Computed values

| compound | space group | system | functional | remark | result | measured |
|---|---|---|---|---|---|---|
| Ca2Cl3Br | P-6m2 | (11-20) surface, 4.7 Å film | r2SCAN | - | surface energy 0.13 J/m2 | - |
| AuCuSnBi | P3m1 | neutral Au vacancy, 36-atom cell, from the pure elements | PBE | - | formation energy 0.74 eV | - |
| Cs2NaInCl6 | Fm-3m | (110) surface, 7.4 Å film | HSE06@PBE | - | computed smallest direct gap 4.630 eV | bulk Cs2NaInCl6 (Fm-3m): optical gap 4.9 eV (powder, UV-vis absorption) |
| Si2CGe | No. 31 | (100) surface plane, d_slab = 5.0 Å | r2SCAN | - | work function 5.16 eV | - |
| Ga3AlAs3N | No. 6 | - | PET-OMAD-S (machine-learned potential) | - | energy of mixing from Ga3AlN4 and Ga3AlAs4 in the Pm structure 173.3 meV/atom | - |
| Pt6TeSe10S | - | freestanding sheet | PBEsol | - | mean distance to the nearest neighbour 2.479 Å; height between the outermost atoms 2.873 Å; lattice constant a 6.413 Å; lattice constant b 11.12 Å; mean distance from S to its 3 nearest neighbours 2.392 Å; mean distance from Te to its 3 nearest neighbours 2.627 Å | - |
| platinum digermanide | No. 58 | (010) surface plane, d_slab = 9.3 Å | PBE | - | surface energy 1.12 J/m2 | - |
| LaAlTe3 | I-4m2 | (100) surface, 4.4 Å film | PBE+D3(BJ) | - | computed smallest direct gap 0.341 eV | - |
| Zn2PI | - | freestanding sheet | HSE06@PBE | doubtful | electron affinity 2.30 eV | - |
| In2PAs | P-4m2 | neutral P-on-As antisite, 32-atom cell | HSE06@PBE | - | computed widest gap near the Fermi level 0.779 eV; computed gap between filled and empty levels 0.779 eV | - |
| Pt4O4SeS3 | P3m1 | - | rVV10 | - | density 9.346 g/cm³; mean distance to the nearest neighbour 2.263 Å; lattice constant a 6.872 Å; lattice constant c 4.430 Å; mean distance from Se to its 3 nearest neighbours 2.443 Å; mean distance from S to its 3 nearest neighbours 2.315 Å | - |
| Sr2PH | P3m1 | - | PBEsol | - | volume 28.6 Å³/atom | - |
| H2CrO2 | No. 36 | freestanding sheet, 2L | r2SCAN | not the ground state | computed band gap 1.10 eV | - |
| beta-YPS | No. 12 | (110) surface plane, d_slab = 5.4 Å | HSE06@PBE | - | computed smallest direct gap 5.474 eV | - |
| ilmenite magnesium metastannate | - | - | HSE06@PBE | - | computed band gap 4.62 eV | MgSnO3 (phase not stated): optical gap 3.38 eV (film, direct allowed, spray-deposited from 1:1 Mg:Sn solution, annealed at 500 C, Tauc plot) |
| vacancy-ordered double perovskite cesium hexabromoplatinate(IV) | - | (110) surface plane, d_slab = 15.0 Å | r²SCAN+D3(BJ)-ATM | - | electron affinity 5.11 eV | - |